r2SCAN run on BaAl2HfO6 (P4/mmm) finished: hole mass (harmonic mean over directions) = 2.071 m_e
PBEsol run on gamma-WO₃, (001) biaxial strain, ε = -1% (remark: doubtful) finished: hole mass (harmonic mean over directions) = 1.777 m_e
AM05 run on W₄S₅Se₃ (P3m1, no. 156) finished: hole mass (harmonic mean over directions) = 0.833 m_e
PBEsol run on BaTiTe2H2 (Pmm2) (remark: doubtful: the gap is so narrow that the bands may be inverted) finished: hole mass (harmonic mean over directions) = 0.290 m_e
RPBE run on MoS2, sheet, +1.2% biaxial strain in its plane finished: hole mass (harmonic mean over directions) = 1.803 m_e, energy relative to the unstrained cell = 4.195 meV/atom, mean in-plane stress, positive in tension = 1.825 N/m
PBEsol run on RbLiF₂ (C2/c, no. 15), +0.8% [100] uniaxial strain (remark: doubtful) finished: hole mass (harmonic mean over directions) = 6.437 m_e
PBEsol run on HgBe₃S₂Se₂ (Pmm2, no. 25), (010) biaxial strain, ε = +1% (remark: doubtful) finished: hole mass (harmonic mean over directions) = 0.639 m_e
r2SCAN+rVV10 run on PbSbS2Br (C2/m), -1% uniaxial strain along [100] (remark: doubtful) finished: hole mass (harmonic mean over directions) = 0.739 m_e
PBEsol run on HfSi₂N₄ (P2₁/m, no. 11) (remark: doubtful) finished: hole mass (harmonic mean over directions) = 1.516 m_e
LDA run on ZnSnO2 (P4mm), at 1 GPa finished: hole mass (harmonic mean over directions) = 0.690 m_e
PBE run on Na2PdC2 (P-3m1), -2% biaxial strain in the (0001) plane (remark: doubtful) finished: hole mass (harmonic mean over directions) = 0.823 m_e
GFN1-xTB (tight binding) run on WS₂ (P6₃/mmc, no. 194), -2.4% [112̄0] uniaxial strain finished: hole mass (harmonic mean over directions) = 0.679 m_e, energy relative to the unstrained cell = 6.498 meV/atom, uniaxial stress, positive in tension = -5.234 GPa [expt.: WS2 (single layer, P63/mmc): hole mass = 0.4 m_e (monolayer, film, 110 K, ARPES)]
r2SCAN run on Na2TaNbO6 (Fm-3m), +1% uniaxial strain along [110] (remark: doubtful) finished: hole mass (harmonic mean over directions) = 1.591 m_e
PBE run on Cd₂SeS (P4̄m2, no. 115) finished: hole mass (harmonic mean over directions) = 0.221 m_e
r2SCAN run on α-quartz SiO₂, (0001)-plane biaxial strain: +1.5%, cell clamped out of plane (remark: doubtful) finished: hole mass (harmonic mean over directions) = 3.617 m_e
LAK run on CaMgTe₄ (P2₁/c, no. 14) finished: hole mass (harmonic mean over directions) = 0.588 m_e
vdW-DF-C09 run on K₂TaNbO₆ (P4mm, no. 99) (remark: doubtful) finished: hole mass (harmonic mean over directions) = 1.429 m_e
PBE run on GaP (R3̄m, no. 166) finished: hole mass (harmonic mean over directions) = 0.234 m_e [expt.: GaP (F-43m): hole mass = 0.67 m_e (300 K)]
PBEsol+D3 run on Al₃PAs₂ (Cmc2₁, no. 36), +1.5% [010] uniaxial strain finished: hole mass (harmonic mean over directions) = 0.333 m_e
PBEsol run on hexagonal Na₃Sb, (0001) biaxial strain, ε = -0.75% finished: hole mass (harmonic mean over directions) = 0.193 m_e, energy relative to the unstrained cell = 1.070 meV/atom, mean in-plane stress, positive in tension = -0.461 GPa
PBE run on CrOCl, 2D sheet finished: hole mass (harmonic mean over directions) = 0.647 m_e, largest spin moment on one atom = 2.892 μB
PBE run on YInN₂ (P3m1, no. 156) (remark: doubtful) finished: hole mass (harmonic mean over directions) = 2.442 m_e
PBE run on GeSi₇C₈ (R3m, no. 160) finished: hole mass (harmonic mean over directions) = 0.602 m_e
LDA run on ScIn₂AlO₆ (Cm, no. 8), (010) biaxial strain, ε = -2% (remark: doubtful) finished: hole mass (harmonic mean over directions) = 1.109 m_e, energy relative to the unstrained cell = 9.885 meV/atom
LDA run on In₂GaAl₃N₆ (P3m1, no. 156) finished: hole mass (harmonic mean over directions) = 0.544 m_e
GLLB-SC run on TiSiC2 (P3m1) finished: hole mass (harmonic mean over directions) = 0.724 m_e
r2SCAN+D3(BJ) run on B₃P₂As (I4̄m2, no. 119) finished: hole mass (harmonic mean over directions) = 0.250 m_e
PBEsol run on Cd₄S₂SeTe (Cm, no. 8), (001) biaxial strain, ε = -3% (remark: doubtful: the gap is so narrow that the bands may be inverted) finished: hole mass (harmonic mean over directions) = 0.180 m_e
r2SCAN run on Pb₂F₂ClBr (P4mm, no. 99), +3% uniaxial deformation along [100], cell otherwise fixed (remark: doubtful) finished: hole mass (harmonic mean over directions) = 1.379 m_e
LDA (VWN) run on zinc-blende ZnSe (F-43m) finished: hole mass (harmonic mean over directions) = 0.203 m_e [expt.: hole mass = 0.6 m_e (density-of-states)]
PBEsol run on BaCdAsF (P4/nmm), +2% uniaxial strain along [001] finished: hole mass (harmonic mean over directions) = 0.344 m_e, energy relative to the unstrained cell = 1.072 meV/atom, uniaxial stress, positive in tension = 0.879 GPa
PBEsol run on SrAl2TiO6 (R32) finished: hole mass (harmonic mean over directions) = 1.333 m_e